Computed values

| formula | space group | system | method | volume per atom [Å³/atom] | experimental value |
|---|---|---|---|---|---|
| WS2 | P63/mmc | +1% biaxial strain in the (0001) plane | vdW-DF-cx | 18.0 | unstrained WS2 (P63/mmc): volume = 17.68 Å³/atom (diffraction) |
| CsLi3S2 | P-3m1, #164 | biaxially strained by -2% in the (0001) plane | PET-OMAD-S (machine-learned potential) | 30.7 | - |
| Ca3BaO | Pm-3m, #221 | - | PBEsol | 29.3 | - |
| Pb6S3SeTe2 | C2/m, #12 | - | r2SCAN | 29.7 | - |
| Ni6CuAl | P4/mmm | - | EAM (force field) | 11.5 | - |
| h-BN | P63/mmc, #194 | - | GFN1-xTB (tight binding) | 9.2 | volume = 9.04 Å³/atom (diffraction) |
| Mg2CdZnO4 | C2/m | - | PBEsol | 10.4 | - |
| chalcopyrite AgGaS2 | I-42d | - | LDA | 20.6 | volume = 21.15 Å³/atom (diffraction) |
| Ge2Si | P3m1, #156 | under uniaxial strain of -2% in the [11-20] direction | Tersoff (force field) | 21.5 | - |
| B3N2P | Imm2 | -1.6% uniaxial strain along [100] | r2SCAN | 7.6 | - |
| Li2Co3B | P4332, #212 | - | PBE | 10.4 | - |
| AlScO3 | Pnma, #62 | - | SevenNet-0 (machine-learned potential) | 10.8 | volume = 9.30 Å³/atom (293 K, diffraction) |
| K2TaNbO6 | Fm-3m, #225 | - | PBE | 13.0 | - |
| MnP-type PtSi | - | under uniaxial strain of -1% in the [100] direction | PBEsol | 14.8 | unstrained PtSi (Pnma): volume = 14.79 Å³/atom (diffraction) |
| Sr3VMnO8 | R3m | - | PBEsol | 13.7 | - |
| face-centered cubic Ag | - | - | PBEsol | 16.6 | volume = 17.05 Å³/atom (293 K, diffraction) |